DFT results

formula, space group, functional, result, experimental value
Ni, -, r2SCAN0, Ni spin magnetic moment ms 0.94 Bohr magnetons, "ordered moment = 0.6 μB (for Ni, reduced to saturation at 0 K)"
double perovskite WNiBa2O6, -, vdW-DF2, Ni spin magnetic moment ms 1.57 Bohr magnetons, "ordered moment = 2.3 μB (perovskite, for Ni, neutron diffraction)"
Heusler AlHfNi2, -, MS2, Ni spin magnetic moment ms 0.00 Bohr magnetons, -
alpha-NiS, -, optB86b-vdW, Ni spin magnetic moment ms 0.00 Bohr magnetons, "ordered moment = 1.5 μB (B8, for Ni, 0 K)"
columbite-type Nb2NiO6, -, revPBE, Ni spin magnetic moment ms 1.56 Bohr magnetons, -
CdCl2-type NiI2, R-3m, DFT-r2SCAN, Ni spin magnetic moment ms 1.42 Bohr magnetons, "ordered moment = 1.6 μB (for Ni, 4.2 K, neutron diffraction)"
NiCO3, "R-3c, No. 167", HSEsol, Ni spin magnetic moment ms 1.72 Bohr magnetons, "ordered moment = 1.9 μB (for Ni, at 4.5 K, by neutron diffraction, on a powder)"
kagome-staircase V2Ni3O8, -, r2SCAN+rVV10, Ni spin magnetic moment ms 1.60 Bohr magnetons, "ordered moment = 2.4 μB (single crystal, for Ni, 0.1 K, single-crystal neutron diffraction)"
L21 InMnNi2, -, RPBE, Ni spin magnetic moment ms 0.35 Bohr magnetons; Mn spin magnetic moment ms 3.65 Bohr magnetons, "ordered moment = 0.34 μB (for Ni, 15 K, XMCD), ordered moment = 3.7 μB (for Mn, 15 K, XMCD)"
orthorhombic Ni3La4O10, "Cmce, No. 64", r2SCAN+rVV10, Ni spin magnetic moment ms 1.29 Bohr magnetons, -
Ni3TeO6, "R3, No. 146", vdW-DF3-opt2, Ni spin magnetic moment ms 1.46 Bohr magnetons, "ordered moment = 1.93 μB (for Ni, 1.5 K, neutron powder diffraction)"
ilmenite NiTiO3, R-3, rev-vdW-DF2, Ni spin magnetic moment ms 1.47 Bohr magnetons, "ordered moment = 2.3 μB (for Ni, neutron diffraction)"